DFT results

When (SeF6)11(TeF6) in P-3 is calculated with optB86b-vdW, the volume per atom is 14.0 Å³ per atom.

We ran r2SCAN on Ba7Ru4O15Br2 in R-3m and found that its volume per atom is 18.5 Å³ per atom. Experiment gives it a volume of 18.31 Å³/atom (diffraction).

When Ag3GeP7 in P21/m is calculated with r2SCAN, the volume per atom is 19.2 Å³ per atom.

When YbIrSb in Pnma is calculated with r2SCAN, the volume per atom is 21.0 Å³ per atom.

When half-Heusler LiMgP is calculated with r2SCAN, the volume per atom is 17.9 Å³ per atom.

We ran r2SCAN on TaCu3 in Pmmn and found that its volume per atom is 13.0 Å³ per atom.

When CaSc2S4 in Pnma is calculated with r2SCAN+rVV10, the volume per atom is 20.5 Å³ per atom. Experimentally, CaSc2S4 (Pnma) has a volume of 20.63 Å³/atom (diffraction).

We ran PBEsol on WCo in P63/mmc and found that its volume per atom is 12.7 Å³ per atom.

We ran r2SCAN on Ag16Al15AsTe8Se24 in P1 and found that its volume per atom is 26.2 Å³ per atom.

We ran r2SCAN on CaHgO2 in R-3m and found that its volume per atom is 17.2 Å³ per atom.

We ran r2SCAN on Mn3Co3Ga2 in Pmmm and found that its volume per atom is 12.7 Å³ per atom.

We ran HSE06 on Sn2O3 in P21/c and found that its volume per atom is 15.3 Å³ per atom.

When Pb2Zr3O8 in C2/m is calculated with r2SCAN, the volume per atom is 16.1 Å³ per atom.

When CuAs2 in P21/c is calculated with r2SCAN, the volume per atom is 19.4 Å³ per atom.

We ran r2SCAN on HfSi2 in P6422 and found that its volume per atom is 16.0 Å³ per atom. Measurements on HfSi2 (Cmcm) find a volume of 16.23 Å³/atom (diffraction).

We ran r2SCAN+rVV10 on CrTiTe5 in P21/m and found that its volume per atom is 27.0 Å³ per atom.

When Pb3(BO3)2 in C2/m is calculated with r2SCAN, the volume per atom is 15.3 Å³ per atom.

We ran r2SCAN on Bi31FeO32Se16 in P4mm and found that its volume per atom is 18.5 Å³ per atom.

When Mn3O4 in I41/amd is calculated with r2SCAN+U, the volume per atom is 11.3 Å³ per atom. In the lab, it shows a volume of 11.22 Å³/atom (diffraction).

We ran r2SCAN+rVV10 on Zr3Cu3O in Fd-3m and found that its volume per atom is 14.7 Å³ per atom.

We ran HSE06 on Mg2In2Se2S3 in P-3m1 and found that its volume per atom is 25.0 Å³ per atom.

When Ce4Si3S12 in R3c is calculated with r2SCAN, the volume per atom is 22.7 Å³ per atom. When it is measured, the volume is 22.33 Å³/atom (diffraction).

When YRhIn in P-62m is calculated with r2SCAN, the volume per atom is 21.1 Å³ per atom.

When HfBeSi in P63/mmc is calculated with r2SCAN, the volume per atom is 14.0 Å³ per atom.